{"formula": "La2SeI", "sg": "R-3m", "xc": "anisotropic Eliashberg theory in PBEsol", "superconducting temperature by anisotropic Eliashberg theory [K]": 1.1}
{"formula": "Na3Be2N5", "sg": "Aea2", "xc": "r²SCAN", "calculated least direct gap [eV]": 1.77}
{"formula": "RbGdS2", "sg": "R-3m", "xc": "r2SCAN+rVV10", "calculated band gap [eV]": 2.66, "experiment": "RbGdS2 (R-3m): band gap 3.86 eV (doped, band edge in photoluminescence excitation)"}
{"formula": "Zn17Tm2", "sg": "R-3m", "xc": "r²SCAN", "volume [Å³/atom]": 15.2, "experiment": "volume 15.91 Å³/atom (diffraction)"}
{"formula": "LaRu2Al", "sg": "R-3m", "xc": "r²SCAN", "calculated band gap [eV]": 0.00}
{"formula": "RbKI2", "sg": "Fm-3m", "xc": "r2SCAN+rVV10", "volume [Å³/atom]": 40.0}
{"formula": "VMg2N3", "sg": "Cc", "xc": "r²SCAN", "density [g/cm³]": 3.45, "energy above competing phases [meV/atom]": 6, "cohesive energy [eV/atom]": 4.90}
{"formula": "Na4In2H", "sg": "Cmmm", "xc": "r2SCAN+rVV10", "volume [Å³/atom]": 23.5}
{"formula": "ordered Cs0.5Rb0.5Sn2", "sg": "F-43m", "xc": "r²SCAN", "volume [Å³/atom]": 33.8}
{"formula": "Ba3Al2Te6", "sg": "C2/c", "xc": "r2SCAN+rVV10 with independent particles and HSE06's gap, at long wavelengths", "long-wave birefringence by independent particles": 0.069, "long-wave refractive index by independent particles": 2.52}
{"formula": "IrBiBr6", "sg": "R3", "xc": "r²SCAN", "mean electron effective mass [m_e]": 2.10}
{"formula": "LiCu3HfTe4", "sg": "P-43m", "xc": "r2SCAN+rVV10", "volume [Å³/atom]": 25.4}